DFT results

| formula | symmetry | observed | functional | atomic volume [Å³/atom] |
|---|---|---|---|---|
| CaNiSnN<sub>2</sub> | P4/nmm | - | r2SCAN | 17.0 |
| Sc<sub>3</sub>ZrO | Cm | - | r2SCAN | 19.2 |
| ScCo2Sn | Fm-3m | volume = 14.81 Å³/atom (diffraction) | r2SCAN | 15.0 |
| Ti<sub>2</sub>VCN<sub>2</sub> | Immm | - | PBEsol | 9.2 |
| C16H2O6N16Se18S2 | P-1 | - | r2SCAN+D4 | 17.8 |
| zinc tin antimonide | P3m1 | - | r2SCAN+rVV10 | 28.2 |
| ordered CuSe<sub>0.2</sub>S<sub>0.8</sub> | P-1 | - | r2SCAN+rVV10 | 17.2 |
| Cu<sub>3</sub>Co<sub>4</sub>O<sub>7</sub> | R3m | - | r2SCAN+U | 10.1 |
| Pr<sub>2</sub>B<sub>4</sub>O<sub>8</sub>ICl | P1 | - | r2SCAN+rVV10 | 13.9 |
| RbRa<sub>4</sub>B<sub>3</sub>N<sub>6</sub> | Im-3m | - | r2SCAN | 20.4 |
| n = 2 Ruddlesden–Popper Sr<sub>3</sub>Ti<sub>2</sub>O<sub>7</sub> | - | volume = 12.92 Å³/atom (diffraction) | r2SCAN | 12.9 |
| AgFeGeO4 | I-4 | - | r2SCAN+U | 15.0 |
| BaIr<sub>2</sub>O<sub>5</sub> | C2/m | - | r2SCAN | 14.1 |
| Mn<sub>2</sub>Rh<sub>2</sub>S<sub>5</sub> | Pca2<sub>1</sub> | - | r2SCAN+U | 18.1 |
| Cs3Mn2Se4 | C2/c | - | r2SCAN | 35.6 |
| Ba<sub>2</sub>WPN<sub>5</sub> | P-1 | - | r2SCAN | 18.7 |
| LiB<sub>2</sub>C<sub>5</sub>N | Pnma | - | r2SCAN | 8.8 |
| NaBiHg4Se3 | P-43m | - | r2SCAN+rVV10 | 29.9 |
| La<sub>2</sub>Cu<sub>2</sub>O<sub>5</sub> | Pnma | La2Cu2O5 (Pbam): volume = 12.44 Å³/atom (10 K, diffraction) | r2SCAN+U | 16.2 |
| LaBi2ScO6 | P1 | - | r2SCAN+rVV10 | 14.7 |
| Ru<sub>2</sub>Pd<sub>3</sub>Sb<sub>5</sub> | P2<sub>1</sub>/m | - | r2SCAN+rVV10 | 19.2 |
| Mg<sub>2</sub>Mn<sub>2</sub>VO<sub>5</sub> | Immm | - | r2SCAN+U | 10.1 |
| SnNbSe4 | P312 | - | r2SCAN+rVV10 | 24.7 |
| Mn3CoGe4 | R3 | - | r2SCAN | 13.5 |
| BaNi<sub>2</sub>Pd<sub>3</sub> | P6/mmm | - | r2SCAN | 17.8 |
| Ag<sub>2</sub>Cu<sub>2</sub>O<sub>2</sub>(SeO<sub>3</sub>) | P-1 | - | r2SCAN+rVV10 | 13.3 |
| Si<sub>2</sub>O<sub>3</sub>S | Cmcm | - | r2SCAN+rVV10 | 16.5 |
| MgZrN<sub>2</sub> | I4<sub>1</sub>/amd | - | r2SCAN | 11.4 |
| Cu2Ge2Te3 | R3 | - | r2SCAN+rVV10 | 26.0 |
| Os<sub>3</sub>CuAl<sub>6</sub> | P4/mmm | - | r2SCAN | 13.6 |
| LiCa<sub>4</sub>Ni<sub>3</sub>N<sub>4</sub> | Pccm | - | PBEsol | 14.5 |
| Sc<sub>2</sub>ZrSnO<sub>6</sub> | R3 | - | r2SCAN | 12.9 |